SnNa2I4 [Cmcm, orthorhombic]; HSE06; theoretical E_g 2.01 eV
Ta2BaSe4 [Imm2, orthorhombic]; r2SCAN; theoretical E_g 0.11 eV
AgKTeO3 [R3c, rhombohedral]; HSE06; theoretical E_g 4.08 eV
In2SrLi [P4/mmm, tetragonal]; r²SCAN+rVV10; theoretical E_g 0.00 eV
SnIn4Se4 [Pa-3, cubic]; r²SCAN+rVV10; theoretical E_g 1.37 eV [experimental value: band gap = 1.6 eV (powder, diffuse reflectance UV-visible spectroscopy)]
AuCsSe [P6_3/mmc, hexagonal]; HSE06; theoretical E_g 0.00 eV
MgGa4N4 [R-3m]; HSE06; theoretical E_g 2.21 eV
BaSi2B2O8 [P321]; HSE06; theoretical E_g 7.20 eV
TiZnCu2Te4 [Pmn2_1, orthorhombic]; r2SCAN; theoretical E_g 0.57 eV
In2Cd7Te10 [C2, monoclinic]; HSE06+D3; theoretical E_g 1.65 eV
silver(I) selenate [P31m, trigonal]; rev-vdW-DF2; theoretical E_g 0.65 eV
GaCdPS [Pmn2_1, orthorhombic]; HSE06; theoretical E_g 1.95 eV